When MnCo2Al (Fm-3m) is measured, the saturation moment per atom is 0.99 μB (polycrystal, 5 K, SQUID magnetometry). Calculations on L21 MnCo2Al with HISS yield a magnetic moment of 1.89 μB/atom.
With PBEsol, we obtain for copper(II) sulfate [I-4] a magnetic moment of 0.17 μB/atom.
With PBEsol+SOC, we obtain for Fe6ZnSi [P4/mmm] a magnetic moment of 1.43 μB/atom.
Calculations on Ca2VO3 [Immm] (-0.8% axial strain in the [010] direction) with HLE16 yield a magnetic moment of 0.00 μB/atom.
With mBJ, we obtain for MgNiO2 [Pmmm] (-3% axial strain in the [001] direction) a magnetic moment of 0.00 μB/atom.
Calculations on MgCeSn [I4/mmm] ((100)-plane biaxial strain: +1%) with PBEsol yield a magnetic moment of 0.30 μB/atom.
With optPBE-vdW, we obtain for Ir2Cu2Ni [R-3m] a magnetic moment of 0.02 μB/atom.
Calculations on Ti2CoH2 [I4/mmm] with r2SCAN+SOC yield a magnetic moment of 0.20 μB/atom.
Calculations on CrAg8 [I4/mmm] with PBEsol yield a magnetic moment of 0.48 μB/atom.
In experiments on Fe2CoSi (F-43m), the saturation moment per atom is 1.22 μB (polycrystal, 5 K, SQUID magnetometry at 5 T). Calculations on inverse Heusler Fe2CoSi with LDA yield a magnetic moment of 1.16 μB/atom.
Calculations on ordered VS1.5Se0.5 [Pm] (in the Mo2S3Se lattice) with HSE06+D3(BJ) yield a magnetic moment of 0.33 μB/atom.
With HSE06, we obtain for TiAu2 [I4/mmm] ((100) in-plane biaxial strain of +2.4%, no out-of-plane cell relaxation) a magnetic moment of 0.32 μB/atom.
Calculations on Dy2ScInO [P4/mmm] with WC yield a magnetic moment of 1.81 μB/atom.
With r2SCAN+SOC, we obtain for CoMn2Ni [P4/mmm] (in the CoPt2Ni lattice) a magnetic moment of 2.55 μB/atom.
With r2SCAN+D3(BJ)-ATM, we obtain for Ba2RuAlO6 [Fm-3m] (+4.5% shear strain between [110] and [001]) (remark: not the ground state) a magnetic moment of 0.30 μB/atom.
With HSEsol, we obtain for Co4Pt [Immm] (in the Co4Ni lattice) (remark: doubtful: the cell isn't fully relaxed) a magnetic moment of 1.65 μB/atom.
With BEEF-vdW, we obtain for La4Co3IrGe4 [I-42m] a magnetic moment of 0.13 μB/atom.
With PBEsol, we obtain for Ni4Ag [R-3m] a magnetic moment of 0.47 μB/atom.
With TASK, we obtain for FePtO3 [R-3] (remark: not the ground state) a magnetic moment of 0.00 μB/atom.
With LDA (VWN), we obtain for CoPdAs [F-43m] (in the RuPdAs lattice) a magnetic moment of 0.00 μB/atom.
Calculations on Fe2Co [I4/mmm] (P = 12 GPa) with PBEsol yield a magnetic moment of 2.25 μB/atom.
Calculations on ZrCoNiSi2 [I-4m2] with AM05 yield a magnetic moment of 0.04 μB/atom.
With LDA, we obtain for RbCrS2 [R3m] (-1% biaxial strain in the (10-10) plane) a magnetic moment of 0.75 μB/atom.
Calculations on VSeBr [P21/m] (at 2 GPa) with HISS yield a magnetic moment of 0.67 μB/atom.
With PBEsol, we obtain for L12 TiCo3 [Pm-3m] (-0.75% biaxial strain in the (001) plane) (remark: doubtful: the cells may be in different spin or electronic states, so their differences needn't come from the stated change) a magnetic moment of 0.12 μB/atom.
Calculations on Ti3Rh [Fm-3m] with r2SCAN-L (remark: not the ground state; doubtful: the cells may be in different spin or electronic states, so their differences needn't come from the stated change) yield a magnetic moment of 0.71 μB/atom.
With HSE06, we obtain for Fe2NiZnN [P4/mmm] a magnetic moment of 1.07 μB/atom.
Calculations on Cs2IrClBr5 [I4mm] with PBEsol+SOC (remark: doubtful) yield a magnetic moment of 0.03 μB/atom.
With HSE06, we obtain for Ta2FeCoNi4 [Cmmm] (remark: doubtful: the cell isn't fully relaxed) a magnetic moment of 0.56 μB/atom.
Calculations on MnMo3Co4 [I4/mmm] with PBEsol (remark: doubtful) yield a magnetic moment of 0.13 μB/atom.
With PBEsol, we obtain for MnPt4 [I4/m] a magnetic moment of 0.81 μB/atom.
Calculations on VPt2Al [Fm-3m] with AM05 yield a magnetic moment of 0.44 μB/atom.